Computed values

- LaLuTa2O8 in C2: DFT (LDA) computed minimum direct band gap 4.113 eV
- tetragonal SrHfO3, +1.5% biaxial strain parallel to (110), zero out-of-plane strain: mTASK computed minimum direct band gap 5.628 eV; vs observed: SrHfO3 (Pnma): band gap = 6.1 eV (film, spectroscopic ellipsometry)
- chalcopyrite ZnSiP2, +2% biaxial strain parallel to (100), zero out-of-plane strain: PBEsol+D3 computed minimum direct band gap 1.373 eV; vs observed: unstrained ZnSiP2 (I-42d): smallest direct gap = 3.03 eV (80 K, thermoreflection)
- B7NP6 in I-4m2, -3.6% uniaxial strain along [001]: GFN1-xTB (tight binding) computed minimum direct band gap 1.957 eV
- KCdYF6 in P312, trigonal: AM05 computed minimum direct band gap 5.269 eV
- GaAl2P3 in P3m1, trigonal, [0001] axis strained uniaxially by +1%: GW (G₀W₀@PBE) computed minimum direct band gap 2.901 eV
- HfSe2 in R-3m, rhombohedral, under 2 GPa: HSE06+D3 computed minimum direct band gap 2.137 eV; vs observed: HfSe2 (1T, P-3m1) at ambient pressure: smallest direct gap = 2.02 eV (reflectivity)
- defect chalcopyrite ZnAl2Te4: SCAN computed minimum direct band gap 2.061 eV
- AlSiCN in P3m1, trigonal, under biaxial strain of +1.5% in the (11-20) plane: DFT (PBEsol) computed minimum direct band gap 3.755 eV
- K2TeBr4 in I4/mmm, tetragonal, in the K2TeI4 lattice: hybrid DFT (HSE06) computed minimum direct band gap 2.820 eV
- CsK2Br3 in Immm: DFT (PBEsol) computed minimum direct band gap 4.247 eV
- La2NbAsO8 in I-4m2, tetragonal, +2% biaxial strain parallel to (100), zero out-of-plane strain: hybrid DFT (HSE06) computed minimum direct band gap 5.929 eV
- Ag2CO3 in P21/m, monoclinic: DFT (LDA) computed minimum direct band gap 1.106 eV
- SrBaNI in P-6m2: DFT (LDA) computed minimum direct band gap 1.547 eV
- In2GaP2As in P3m1, trigonal: hybrid DFT (HSE06) computed minimum direct band gap 0.802 eV
- CsTiO6I in P312, trigonal, under biaxial strain of -2% in the (0001) plane: hybrid DFT (HSE06) computed minimum direct band gap 3.956 eV
- cinnabar-type CdTe, under biaxial strain of +2.4% in the (10-10) plane: r2SCANh computed minimum direct band gap 1.279 eV; vs observed: unstrained CdTe (cubic, F-43m): band gap = 1.45 eV
- GaAl3AsSb3 in Amm2, orthorhombic, under 4 GPa: PBE0 computed minimum direct band gap 1.328 eV
- Sr2AgSb in R-3m, rhombohedral: TPSSh (remark: doubtful: the step to a band edge, which was taken from another method's bands, may not hold here) computed minimum direct band gap 0.450 eV
- In6WO12 in R-3: B3LYP computed minimum direct band gap 4.055 eV
- BiSb3P4O4 in P1, triclinic: HSE06+D3(BJ) computed minimum direct band gap 1.532 eV
- Y2AgP2O in C2/m: HSE03 computed minimum direct band gap 0.309 eV
- YAgSSe in R-3m, rhombohedral: DFT (PBEsol) computed minimum direct band gap 1.546 eV
- Ba2WO5 in Pnma, orthorhombic, [100] axis strained uniaxially by +1.2%: RS-DDH computed minimum direct band gap 5.005 eV; vs observed: unstrained Ba2WO5 (Pnma): band gap = 3.9 eV (powder, UV-vis diffuse reflectance)